With r²SCAN, we obtain for Mg3Pt3Zn2 [Immm] a lattice constant a of 3.633 angstrom, a lattice constant b of 4.059 angstrom, a lattice parameter c of 16.47 angstrom, a density ρ of 10.79 g/cc and a mean nearest-neighbour (NN) spacing of 2.686 angstrom. Calculations on MgHg3S2Se2 [R3m] with r²SCAN yield a lattice constant a of 4.253 angstrom, a lattice parameter c of 41.33 angstrom, a density ρ of 6.527 g/cc, a mean nearest-neighbour (NN) spacing of 2.563 angstrom, a minimum first-shell distance around Hg of 2.573 angstrom and a maximum first-shell Hg–neighbour separation r_max of 2.684 angstrom. With HSE06, we obtain for RbTaP2O8 [C2/m] ([001] axis strained uniaxially by +0.5%) a lattice constant a of 8.767 angstrom, a lattice constant b of 5.218 angstrom, a lattice parameter c of 8.634 angstrom, a density ρ of 3.840 g/cc, a mean nearest-neighbour (NN) spacing of 1.682 angstrom and a minimum first-shell distance around Ta of 1.935 angstrom. With r²SCAN, we obtain for CoCuAl2 [I4/mmm] ([110] axis strained uniaxially by +1%) a lattice constant a of 4.049 angstrom, a lattice parameter c of 11.77 angstrom, a density ρ of 6.076 g/cc, a mean nearest-neighbour (NN) spacing of 2.466 angstrom, a minimum first-shell distance around Al of 2.456 angstrom and a maximum first-shell Al–neighbour separation r_max of 2.941 angstrom. With r²SCAN, we obtain for Y2CuGe6 [Amm2] (+1% uniaxial strain along [010]) a lattice constant a of 4.081 angstrom, a lattice constant b of 4.044 angstrom, a lattice parameter c of 21.29 angstrom, a density ρ of 6.401 g/cc, a mean nearest-neighbour (NN) spacing of 2.548 angstrom and a minimum first-shell distance around Ge of 2.313 angstrom. Measurements on Y2CuGe6 (Amm2) find a = 4.107, b = 3.995, c = 20.937 Å (polycrystal, powder X-ray diffraction, on the paper's own axes). Calculations on V2IrNi2Si4 [P3m1] (-2% uniaxial strain along [0001]) with PBEsol yield a lattice constant a of 3.854 angstrom, a lattice parameter c of 9.785 angstrom, a density ρ of 6.909 g/cc, a mean nearest-neighbour (NN) spacing of 2.348 angstrom, a minimum first-shell distance around Ni of 2.308 angstrom and a maximum first-shell Ni–neighbour separation r_max of 2.388 angstrom. With HSE06, we obtain for Al3B2Sb5 [I-4m2] a lattice constant a of 4.059 angstrom, a lattice parameter c of 29.60 angstrom, a density ρ of 4.844 g/cc, a mean nearest-neighbour (NN) spacing of 2.490 angstrom, a minimum first-shell distance around B of 2.368 angstrom and a maximum first-shell B–neighbour separation r_max of 2.381 angstrom. With r²SCAN+D3(BJ), we obtain for TeAs2 [P-3m1] (under 1 GPa) a lattice constant a of 3.909 angstrom, a lattice parameter c of 16.39 angstrom, a density ρ of 6.374 g/cc and a mean nearest-neighbour (NN) spacing of 2.707 angstrom.